Crystal	Space group	Case	Functional	Remark	Result	experiment
Na$_{4}$Si$_{3}$Ge	No. 25	under biaxial strain of -1% in the (010) plane	PET-OMAD-S (machine-learned potential)	-	volume 23 Å3/atom	-
S	No. 63	under 4.5 GPa	HSEsol	-	calculated lowest direct band-gap energy E$_{dir}$ 1.482 eV	-
Pd$_{3}$Au$_{2}$AgPb$_{2}$	No. 38	-	DFT-PBEsol	-	D(E) averaged from about 0.2 eV below to about 0.2 eV above E$_{F}$ 0.504 states/eV per atom	-
C$_{10}$H$_{15}$N$_{3}$O$_{8}$	No. 1	-	HSE06+D3	doubtful	electron effective mass m* 5.75 m_e	-
Co$_{6}$InGa$_{3}$Al$_{2}$	No. 8	-	PBEsol+SOC	-	D(E) averaged from about 0.4 eV below to about 0.4 eV above E$_{F}$ 0.618 states/eV per atom	-
Ca2Ni4AgSb3	P-4m2	-	DFT-r2SCAN	-	E$_{form}$ -0.5 eV atom⁻¹	-
benzene I (C$_{6}$H$_{6}$)	-	under biaxial strain of +1.5% in the (010) plane	rVV10	doubtful	electron effective mass m* 1.70 m_e	-
MoRh$_{6}$Ga	No. 123	+1.2% uniaxial strain parallel to [100]	BEEF-vdW	-	D(E) averaged from about 0.2 eV below to about 0.2 eV above E$_{F}$ 0.679 states/eV per atom	-
Re$_{3}$HfS$_{4}$Te$_{4}$	No. 160	-	MACE-MPA-0 (machine-learned potential)	-	volume 23 Å3/atom	-
spinel MgNi$_{2}$O$_{4}$	-	-	SevenNet-0 (machine-learned potential)	-	volume 10 Å3/atom	-
BaAs2F8	C2/m	-	PET-MAD-S 1.6+D3(BJ) (machine-learned potential)	-	minimum optical phonon frequency ω$_{min}$ at the Γ point (imaginary modes negative) 23.00 cm^-1	-
HfTiNbSn	No. 99	+1.6% biaxial strain parallel to (001), zero out-of-plane strain	DFT-r2SCAN	-	D(E) averaged from about 0.2 eV below to about 0.2 eV above E$_{F}$ 0.655 states/eV per atom; mean Fermi velocity ⟨v$_{F}$⟩ 3.837 10⁵ m/s; strain energy per atom 8.679 meV/atom; direction-averaged in-plane stress σ$_{ip}$ (positive for tension) 4.296 GPa	-
Co3PdGe4	C2/m	-	HSE12s	-	calculated E$_{g}$ 0.0 eV	-
RuSn2	I4/mcm	-	DFT-r2SCAN	-	unit-cell edge length a 6.379 Å; c lattice constant 5.771 Å; density ρ 9.572 g/cm3; mean nearest-neighbour (NN) spacing 2.790 Å	a = 6.389, c = 5.693 Å (diffraction)
SiCl$_{2}$F$_{3}$I	No. 64	under 0.5 GPa	r²SCAN+D3(BJ)	-	electron effective mass m* 1.65 m_e	-
inverse perovskite Sr$_{3}$GeO	No. 62	+1.2% uniaxial strain parallel to [010]	DFT-HSE06	doubtful: the k-mesh, or the interpolation on it, may be too coarse	calculated E$_{g}$ 0.8 eV	-